DFT results

crystal, symmetry, case, measured, method, remark, result
rhombohedral Cs2O, R-3m, "neutral cesium vacancy (V(Cs)), 36-atom cell", -, r2SCAN, -, total magnetization of the cell 1 Bohr magnetons; max. atomic spin moment m_s 0.205 Bohr magnetons
trigonal NbMoCN, P3m1, "oxygen-for-carbon substitution (O(C)), 25% O", -, WC, -, DOS near E_F (about ±0.4 eV) 0.417 states/eV per atom
Ba2SiGe3, Imm2, -, -, optB88-vdW, doubtful: it includes the strain energy of another functional's geometry, mixing enthalpy with respect to I41/amd BaGe2 and I41/amd BaSi2 5.697 meV per atom
TiVSi4, P21/m, "(010) surface, 3.6 Å film", -, LDA, -, work function φ 4.42 eV
monoclinic Zn4Cd4S4Se3Te, Pm, -, -, Stillinger-Weber (force field), -, G_VRH 35.19 GPa; E_VRH 90.24 GPa; maximum zone-centre phonon frequency ω_max of the modelled cell 422.3 cm-1; mixing enthalpy with respect to Pm Cd8S4Se3Te and Pm Zn8S4Se3Te 16.36 meV per atom
GaAl2N3, P3m1, "Cd substituting for Ga, 1 in 4", -, PBEsol, -, a 3.142 Å; unit-cell parameter c 7.785 Å; ⟨d⟩ from the doped site to its 4 NNs 2.154 Å; relative change in mean atomic volume 2.926 %
tetragonal Co2B, I4/mcm, -, "ordered moment 0.81 μB (single crystal, for Co, magnetometry)", PBE, -, DOS near E_F (about ±0.4 eV) 1.036 states/eV per atom; spin polarization P close to the Fermi level -51.59 %; max. atomic spin moment m_s 1.099 Bohr magnetons
monoclinic In6Se5S, Cm, "2D sheet, 1 layer", -, PBE+D3, doubtful: it includes the strain energy of another functional's geometry, formation enthalpy -0.49 eV/atom
CaC2-I(110) surface, -, 10.8 Å film, -, r2SCAN, -, γ_surf 0.46 J m⁻²
tetragonal HfCoNiSi2, I-4m2, "gold-for-cobalt substitution (Au(Co)), 11.1% Au", -, PBEsol, -, DOS near E_F (about ±0.4 eV) 0.616 states/eV per atom; spin polarization P close to the Fermi level -1.66 %; max. atomic spin moment m_s 0.413 Bohr magnetons
monoclinic Hf2ZrS6, C2/m, -, -, PET-OMAD-S+D3(BJ) (machine-learned potential), -, V/N 20.3 Å³ per atom
tetragonal NbGeSb(100) surface, P4/nmm, 7.4 Å film, -, PBE, -, work function φ 4.35 eV
tetragonal ordered Hf0.25Ti0.75O2, P-4m2, "neutral oxygen vacancy (V(O)) (site 3 of 4), 48-atom cell", -, PBEsol, -, average nearest-neighbor outward relaxation at the defect site 0.053 Å; maximum displacement of a host atom from its unrelaxed position 0.206 Å
GeTiO3, R-3, "sheet, 2 layers", -, HSE06, "doubtful: the cells may differ in a second way, such as a distortion that only some of them made, so their differences needn't come from the stated change", IP 5.77 eV
cubic MgO, Fm-3m, "neutral magnesium vacancy (V(Mg)), 32-atom cell, O-rich", -, r2SCAN, -, ΔE_f 3.21 eV
LiHg3, -, "(0001)-oriented slab, about 7 Å thick, with Zn for the outermost Hg", -, r2SCAN, -, work function φ 3.76 eV
monoclinic ordered Sc0.5In0.5N, C2/m, -, -, PET-OMat-S (machine-learned potential), -, formation enthalpy -0.81 eV/atom
Sc3In2N5, C2/m, -, -, PET-OMAD-S (machine-learned potential), -, V/N 11.7 Å³ per atom
trigonal Ca2NH(11-20) surface, P-3m1, 10.4 Å film, -, PBEsol, -, distance between the top and bottom atomic planes of the slab 8.500 Å; minimum interatomic distance 2.170 Å
rock-salt NiO(001) surface, -, 6.3 Å film, "NiO (NaCl type, Fm-3m): work function 5.55 eV", vdW-DF-cx, not the ground state; doubtful, work function φ 4.39 eV
chalcopyrite AgInSe2, I-42d, "magnesium-for-silver substitution (Mg(Ag)), 1 in 8", -, r2SCAN, -, a 6.138 Å; unit-cell parameter c 12.03 Å; ⟨d⟩ from the doped site to its 4 NNs 2.613 Å; relative change in mean atomic volume 0.842 %
GeSi3, Cm, -, -, GFN1-xTB (tight binding), -, G_VRH 43.32 GPa; E_VRH 110.4 GPa; Poisson's ratio (Hill) 0.274; polycrystalline P-wave velocity 6.940 km/s; transverse elastic wave velocity in the polycrystal 3.871 km/s; elastic-constant Debye temperature T_D 454.4 K
NbPS, Immm, "(001) surface, 18.0 Å film", -, PBE, -, γ_surf 1.16 J m⁻²
tetragonal ordered Cs0.5K0.5, P4/mmm, -, -, MS2, doubtful: it relaxed to a cell whose proportions differ from the given one's by over 8%, V/N 96.1 Å³ per atom